First-principles data

With PET-OMAD-S (machine-learned potential), we obtain for NbW₂Pt₂Al₄ (space group C222, no. 21) (pressure: 8 GPa) an average volume per atom of 14.7 Å³/atom.
With PET-OMat-S (machine-learned potential), we obtain for LaPt4AuGa2 (space group R-3m) an average volume per atom of 18.9 Å³/atom.
Calculations on LaMoN₃ (space group P2₁/m, no. 11) ((001)-plane biaxial strain: -1%) with HSE06 yield an average volume per atom of 16.6 Å³/atom.
Calculations on Ga₆N₂P₃As (space group P3m1, no. 156) with PBEsol yield an average volume per atom of 17.4 Å³/atom.
Calculations on Sr3V2O8 (space group C2) (+1.6% biaxial strain in the (001) plane) with PBEsol yield an average volume per atom of 14.2 Å³/atom. In experiments on unstrained Sr3V2O8 (R-3m), the volume is 14.10 Å³/atom (diffraction).
Calculations on BaAgTeF (space group P4/nmm, no. 129) with PBEsol yield an average volume per atom of 23.8 Å³/atom.
Calculations on Ag3BiSe4 (space group I-42m) (-1.2% biaxial strain in the (001) plane) with PBEsol yield an average volume per atom of 27.2 Å³/atom.
With r²SCAN, we obtain for TaMoRu2Ni2Si6 (space group Cm) (+3% uniaxial strain along [001]) an average volume per atom of 14.9 Å³/atom.
Calculations on Ba₃Mg₂Cu₂Bi₄ (space group P3̄m1, no. 164) ((0001)-plane biaxial strain: -2%) with vdW-DF2 yield an average volume per atom of 34.5 Å³/atom.
Calculations on NbRu₅RhAl₅ (space group I4̄m2, no. 119) with r²SCAN yield an average volume per atom of 13.7 Å³/atom.
Calculations on TaHfW4 (space group C2/m) with PBEsol yield an average volume per atom of 16.7 Å³/atom.
With PBEsol, we obtain for Mg₂ScCrO₆ (space group C2/m, no. 12) an average volume per atom of 10.2 Å³/atom.
With r²SCAN, we obtain for HfFeZn4 (space group F-43m) an average volume per atom of 13.9 Å³/atom.
With PET-OMat-S (machine-learned potential), we obtain for Sr₄MgS₅ (space group I4/mmm, no. 139) an average volume per atom of 26.2 Å³/atom.
With EAM (force field), we obtain for TaCoNiAl5 (space group Pmm2) (remark: doubtful: it relaxed to a cell whose proportions differ from the given one's by over 8%) an average volume per atom of 15.2 Å³/atom.
With HSE12s, we obtain for Ti6RuPd (space group Pm-3) an average volume per atom of 15.6 Å³/atom.
Calculations on LaEuMn2O6 (space group P4/mmm) with PBEsol yield an average volume per atom of 11.1 Å³/atom.
With PET-MAD-S 1.6+D3(BJ) (machine-learned potential), we obtain for AgAlO2 (space group P63/mmc) an average volume per atom of 10.9 Å³/atom. Experiment gives it a volume of 11.09 Å³/atom (diffraction).
Calculations on MoPt₂ (space group Immm, no. 71) ((010)-plane biaxial strain: +2%) with SevenNet-l3i5 (machine-learned potential) yield an average volume per atom of 15.6 Å³/atom. In experiments on unstrained MoPt2 (Immm), the volume is 15.06 Å³/atom (diffraction).
Calculations on PdHgIn4 (space group P4/mmm) with r²SCAN yield an average volume per atom of 24.3 Å³/atom.
With PBEsol, we obtain for La3CoInS7 (space group P63) (spins ferromagnetic) an average volume per atom of 22.2 Å³/atom. As measured, La3CoInS7 (P63) has a volume of 23.24 Å³/atom (173 K, diffraction).
With Stillinger-Weber (force field), we obtain for ordered ZnS₀.₅Te₀.₅ (space group R3m, no. 160) an average volume per atom of 24.1 Å³/atom.
Calculations on NiAl4 (space group I4/m) (-1.2% biaxial strain in the (001) plane) with r²SCAN yield an average volume per atom of 14.0 Å³/atom.
Calculations on Fe3Co3Ni4 (space group P3m1) with PBEsol yield an average volume per atom of 10.6 Å³/atom.
Calculations on Hf2V6SiGe3 (space group C2) with OFR2 yield an average volume per atom of 14.9 Å³/atom.
With SevenNet-l3i5 (machine-learned potential), we obtain for copper cadmium germanium selenide (space group C2, no. 5) an average volume per atom of 24.0 Å³/atom.
Calculations on CdHg2Zn2S5 (space group R3m) with PBEsol yield an average volume per atom of 22.7 Å³/atom.
With GAM, we obtain for Hg₂MgSTe₂ (space group I4̄m2, no. 119) an average volume per atom of 34.2 Å³/atom.
Calculations on C4H5N3O2 (space group P1) (at 8 GPa) with r²SCAN+D3(BJ) yield an average volume per atom of 7.3 Å³/atom. Experiment gives C4H5N3O2 (P1) at ambient pressure a volume of 9.69 Å³/atom (105 K, diffraction).
With r²SCAN+D3(BJ)-ATM, we obtain for NbWZr₂S₈ (space group P3m1, no. 156) (pressure: 1.5 GPa) an average volume per atom of 20.0 Å³/atom.
With MACE-MPA-0 (machine-learned potential), we obtain for Ta₃Pt₂ (space group I4/mmm, no. 139) an average volume per atom of 16.9 Å³/atom.
With PBEsol, we obtain for CaBe2Ge2-type YIr₂Si₂ (-2.4% axial strain in the [001] direction) an average volume per atom of 16.3 Å³/atom. As measured, unstrained YIr2Si2 (P4/nmm) has a volume of 16.12 Å³/atom (293 K, diffraction).